evGW@r2SCAN gives orthorhombic C₂N₂ (cyanogen) (space group No. 61) ((001) in-plane biaxial strain of +2%, no out-of-plane cell relaxation) a calculated band gap of 10.15 eV.
PBEsol predicts that tetragonal Ga₃LiAs₂Se₂ (space group No. 115) has a calculated band gap of 0.71 eV.
r2SCAN+rVV10 gives hexagonal MoTiS₂Te₂ (space group No. 187) ((0001) in-plane biaxial strain of +2.25%, no out-of-plane cell relaxation) a calculated band gap of 0.00 eV.
rVV10 predicts that tetragonal PtMoTa₂ (space group No. 123) has a calculated band gap of 0.00 eV.
HSE06 gives Ag2Al2S2TeSe (space group P1) (P1 order with 50% unlike pairs) a calculated band gap of 0.49 eV.
HISS gives GeSe (space group P63/mmc) (+1.2% biaxial strain in the (10-10) plane) a calculated band gap of 0.00 eV. Experiment gives unstrained GeSe (Pnma) a band gap of 1.0 eV (single crystal, optical absorption).
r2SCAN gives LaPtAu2 (space group C2/c) (+1.6% uniaxial strain along [100]) a calculated band gap of 0.00 eV.
PBEsol gives orthorhombic YbI₂ (ytterbium(II) iodide) (space group No. 58) (remark: 4f levels left out) a calculated band gap of 3.40 eV.